crystal & space group & system & theory & remark & result & expt. \\
\hline
orthorhombic BaHfS₄Sr & Cmmm & - & rev-vdW-DF2 & - & volume 26.7 Å³/atom & - \\
Ca2MgNi4Al3 & P-4m2 & +1.6% uniaxial strain along [001] & hybrid DFT (HSE06) & doubtful: the run may have ended in a false, metastable or unconverged electronic or spin state & density of states within about 0.2 eV of the Fermi level 0.339 states/eV per atom & - \\
Fe2Si & P-3m1 & spins alternating (11-20) planes & DFT (PBEsol) & doubtful: a label or description may not fit the structure that was computed & largest spin moment on one atom 2.520 μB; energy relative to the ferromagnetic start 42.27 meV per Fe atom & - \\
orthorhombic AlB₄P₂Sb₃ & Fmm2 & - & DFT (r2SCAN) & doubtful: it includes the strain energy of another functional's geometry & energy of formation 0.57 eV/atom & - \\
Cu2HgO3 & C2/m & - & MACE-MPA-0 (machine-learned potential) & - & volume 12.4 Å³/atom & - \\
trigonal B₂C₈HgN₈ & P3̄m1 & under 1 GPa pressure & DFT-LDA & - & calculated smallest direct gap 4.488 eV & - \\
Sc2FeZn4Ge2 & I4/mmm & on the lattice of Sc2FeAl4Ge2 & HISS & - & net moment 0.28 μB/atom & - \\
C26H26S2 & P-1 & at 4 GPa & r2SCAN+D3(BJ) & - & volume 7.6 Å³/atom & C26H26S2 (P-1) at ambient pressure: volume = 9.44 Å³/atom (120 K, diffraction) \\
orthorhombic ordered InP₀.₂As₀.₈ & Imm2 & (100)-plane biaxial strain: +0.75% & vdW-DF-cx & - & volume 28.6 Å³/atom & - \\
orthorhombic Co₂GeMoSi₂Ti₃ & Imm2 & - & DFT (PBEsol) & - & energy of formation -0.76 eV/atom & - \\
monoclinic C₂H₄N₂S₂ & P2₁/c & under 2 GPa pressure & rVV10 & without LO-TO splitting & top optical phonon 3067 cm-1 & - \\
tetragonal BFe₂ & I4/mcm & under 1.5 GPa pressure & DFT (PBEsol) & - & volume 8.6 Å³/atom & BFe2 (I4/mcm) at ambient pressure: volume = 9.24 Å³/atom (diffraction) \\